Simulation summary

Q: What does DFT-HSE06 give for mullite-type Al5O9B?
A: The ΔH_f is -3.07 eV atom⁻¹.

Q: What does DFT-r2SCAN give for a (010)-oriented orthorhombic NiMgTb surface [Cmcm, No. 63] (different cut, spin-unpolarized)?
A: The surface energy γ is 0.95 J m-2.

Task: estimate the DFT-r2SCAN result for Hf6Ni16Ge7 [Fm-3m].
Answer: bulk modulus K 199 GPa

Task: estimate the r²SCAN+rVV10 result for tetragonal Ga2BiS4 [P4/nnc, No. 126].
Answer: calculated band gap 2.84 eV

Task: estimate the DFT-r2SCAN result for Li at an interstitial site (Li_i) in monoclinic Ni8La15O32 [Cm, No. 8].
Answer: binding energy of an extra lithium atom to the host lattice 2.57 eV, voltage on addition of one Li atom 2.57 V, ΔV on adding one Li atom 5.3 Å^3 and net cell magnetic moment change ΔM for one added Li atom 1 μB

Q: What does DFT-r2SCAN give for orthorhombic ordered Ga0.2Al0.8Sb [Imm2, No. 44]?
A: The ΔH_f is -0.26 eV atom⁻¹.

Q: What does DFT-r2SCAN give for fcc thorium?
A: The atomic volume is 32.0 Å³ per atom.
When it is measured, the volume is 32.86 Å³/atom (diffraction).

Task: estimate the DFT-HSE06 result for tetragonal Tm2TeO6 [P4_2/mnm, No. 136] (remark: 4f moments left out).
Answer: magnetic moment per atom 0.00 μ_B/atom

Q: What does DFT-r2SCAN give for a (210)-oriented TiNiSi-type NiMnGe surface?
A: The H adsorption energy (r2SCAN) is -0.71 eV, the O adsorption energy (r2SCAN) is -0.18 eV and the r2SCAN adsorption energy of H relative to that of O is -0.53 eV.

Task: estimate the the study of doping limits (r²SCAN, against HSE06's band edges) result for SrLaAlO4 [I4mm].
Answer: n-type dopability limit below the conduction-band minimum (CBM) 0.35 eV and p-type doping limit above the VBM 1.50 eV

Task: estimate the DFT-r2SCAN result for tetragonal In3Rh4Ti [I4/mmm, No. 139].
Answer: mean formation energy of a set of vacancies 1.24 eV

Q: What does G0W0 from r²SCAN, with the vacuum from r²SCAN give for a (100) slab of tetragonal dysprosium arsenate (DyAsO4) [I4_1/amd, No. 141] (remark: 4f levels left out)?
A: The quasiparticle ionisation energy (IE) from G_0W_0 is 9.82 eV and the G0W0 electron affinity is 2.64 eV.